Simulation summary

We ran DFT-LDA on V_In⁰ in Zr₃InC in Pm-3m (40-atom cell, from the pure elements) (remark: doubtful: it includes the strain energy of another functional's geometry) and found that its formation energy is 4.26 eV. We ran r²SCAN on V_In⁰ (site 1 of 5) in CaLa₃In₁₂ in P4/mmm (32-atom cell) and found that its mean outward shift of the defect site's first shell of neighbours is -0.056 Å and its largest shift of a host atom is 0.364 Å. We ran r²SCAN on Na substituting for Li in K2Li2RhO4 in C2/m (12.5% Na) and found that its net spin moment of the cell is 4 μB and its largest spin moment on one atom is 0.653 μB. When TiMo₃Te₈ in Pmm2 is calculated with DFT-LDA, the density of states within about 0.4 eV of the Fermi level is 0.470 states/eV per atom. We ran HSE on a (1 1 0)-oriented surface of SrBiO₂Br in P2₁/m (10.8 Å film) and found that its surface energy is 0.38 J/m2. When Ta₅VCN₅ in P3m1 is calculated with HISS, the density of states within about 0.4 eV of the Fermi level is 0.194 states/eV per atom. When lead metastannate in C2/m is calculated with r²SCAN, the computed smallest direct gap is 2.640 eV. Experiment gives PbSnO3 (Fd-3m) a band gap of 2.8 eV (powder, UV-vis diffuse reflectance). We ran GGA-PBEsol on NiRh₃Ag₂Cu₆ in I4mm and found that its computed band gap is 0.00 eV. When ScIn2Ga2N5 in R3m is calculated with GGA-PBEsol, the computed widest gap near the Fermi level is 0.593 eV and the computed gap between filled and empty levels is 0.593 eV. We ran DFT-LDA on the (001) surface of Ge5Si in C2/m (10.2 Å film, hydrogen-capped) and found that its computed smallest direct gap is 1.287 eV. We ran optB88-vdW on a (100)-oriented film of SrScP (about 10 Å thick (on the ordered crystal's own axes), with Zr for the outermost Sc) and found that its density of states within about 0.2 eV of the Fermi level is 1.041 states/eV per atom. We ran GGA-PBEsol on NaAuBr₂ in R-3m and found that its volume is 33.5 Å³/atom. When Al₇P₄As₃ in R3 is calculated with RS-DDH, the computed band gap is 2.16 eV. When AgPb₄ in Ccce is calculated with GGA-PBEsol, the density of states within about 0.4 eV of the Fermi level is 0.458 states/eV per atom. When a (0 1 0)-oriented surface of CaGa₄ in C2/m (9.1 Å film) is calculated with HSE, the density of states within about 0.2 eV of the Fermi level is 0.271 states/eV per atom. When Al substituting for Ag in φ-AgIn2 in I4/mcm (1 in 8) is calculated with r²SCAN+rVV10, the substitution energy is 0.24 eV. We ran GGA-PBEsol on a (1 0 0)-oriented surface of MgTi₂Pt₂ in P4/mbm (7.5 Å film) and found that its work function is 4.19 eV. We ran optB88-vdW on Y_Ti in L12 TiPt₃ in Pm-3m (1 in 8) (remark: doubtful: it includes the strain energy of another functional's geometry) and found that its substitution energy is -0.89 eV. We ran PBE0 on Ba₂ZrTiO₆ in Fm-3m and found that its computed band gap is 4.69 eV. As measured, Ba2ZrTiO6 (alloy, Pm-3m) has a band gap of 3.3 eV (diffuse reflectance). We ran BEEF-vdW on Sc_Co⁰ in Sc₃CoAu₂ in P4/mmm (24-atom cell, from the pure elements) (remark: doubtful: it includes the strain energy of another functional's geometry) and found that its formation energy is 2.20 eV. When a (11-20)-oriented surface of trihafnium tetranitride in R-3m (5.1 Å film) is calculated with r²SCAN+D3(BJ), the computed smallest direct gap is 0.845 eV. As measured, bulk Hf3N4 (I-43d) has a band gap of 1.8 eV (at an unstated temperature, by x-ray absorption and emission). When Cu₂Pd₄AuSn in Amm2 is calculated with HSE, the computed band gap is 0.00 eV. We ran r²SCAN on Sc_Ga⁰ (site 2 of 2) in Sc₄PdGa₃ in P4/mmm (32-atom cell) and found that its mean outward shift of the defect site's first shell of neighbours is 0.115 Å and its largest shift of a host atom is 0.328 Å. When Pt_Pd⁰ in PtPdAgGa in P4mm (32-atom cell, from the pure elements) is calculated with PET-OMAD-S (machine-learned potential), the formation energy is 0.10 eV. We ran MVS on a (1 1 0)-oriented surface of V₃Mn in Fm-3m (4.1 Å film) and found that its work function is 4.74 eV. We ran vdW-DF-cx on the (110) surface of WRu2Al in Fm-3m (8.6 Å film) and found that its density of states within about 0.2 eV of the Fermi level is 0.680 states/eV per atom. We ran r²SCAN+D3(BJ) on P substituting for S (site 5 of 5) in Hf2Zr2S5Se3 in P3m1 (1 in 15) (remark: doubtful) and found that its net spin moment of the cell is 0.125 μB and its largest spin moment on one atom is 0.042 μB. When Ba₃SrCu₂Si₄O₁₄ in Cm is calculated with r²SCAN0, the volume is 14.7 Å³/atom. When Cu₂ZnBr₄ in I-42m is calculated with r²SCAN, the hole mass (harmonic mean over directions) is 1.185 m_e. We ran r²SCAN on HgPbTe₂ in P4/mmm and found that its elastic Debye temperature is 142.3 K. When Zn_Mg⁰ (next to 8 Au and 4 Zn) in Mg₂PdAu₄Zn in P4/mmm (32-atom cell) is calculated with r²SCAN, the density of states within about 0.4 eV of the Fermi level is 0.289 states/eV per atom. When the (110) surface of Y5Bi4Te in I4/m (13.9 Å film) is calculated with r²SCAN, the density of states within about 0.2 eV of the Fermi level is 0.254 states/eV per atom.